Simulation summary

crystal & symmetry & case & experiment & method & result \\
\hline
TiW & R3, rhombohedral & - & - & PBEsol & volume per atom 15.9 A^3/atom \\
Ba$_3$ZrTi$_2$O$_9$ & Pmm2, orthorhombic & uniaxial strain ∥ [001]: -2% & - & PBEsol & CBM effective mass 0.75 mₑ \\
Mo4S5Se3 & Pm & -1.6% biaxial strain in the (001) plane & - & PBE+D3(BJ) & distance from selenium to the furthest atom in its first coordination sphere 2.522 angstrom; out-of-plane strain normal to (001) 0.620 % \\
ordered WS$_{0.5}$Se$_{1.5}$ & P2$_1$/m, monoclinic & - & - & r²SCAN+D3(BJ) & volume per atom 19.9 A^3/atom \\
Cs2AgInCl6 double perovskite & Fm-3m & - & volume 28.68 Å³/atom (213 K, diffraction) & PBE+D3(BJ) & volume per atom 29.3 A^3/atom \\
Zr$_4$RuPt$_3$Si$_4$ & Pm, monoclinic & uniaxial strain ∥ [010]: +3% & - & PBE & lattice parameter a 6.576 angstrom; lattice constant b 4.051 angstrom; lattice constant c 7.496 angstrom; crystal density 9.676 g cm⁻³; average nearest-neighbor distance 2.586 angstrom; shortest Ru nearest-neighbour distance 2.447 angstrom \\
ScSbSe2Te & R3m & - & - & LDA & bulk modulus B 39 GPa \\
Na$_4$HgCrO$_5$ & Cmcm, orthorhombic & - & - & PBE+U & volume per atom 14.3 A^3/atom \\
CaGaGeH & P3m1 & - & volume 17.90 Å³/atom (diffraction) & PBE & volume per atom 17.9 A^3/atom \\
BaSnO$_2$ & P4mm, tetragonal & - & - & rev-vdW-DF2 & volume per atom 18.5 A^3/atom \\
graphite (C) & P63/mmc & - & - & LDA & softest optical mode frequency at q = 0 (negative if unstable) 46.54 cm-1 \\
Cu3Au-type MnPd$_3$ & - & - & - & PBE & lattice parameter a 3.921 angstrom; crystal density 10.30 g cm⁻³; average nearest-neighbor distance 2.773 angstrom \\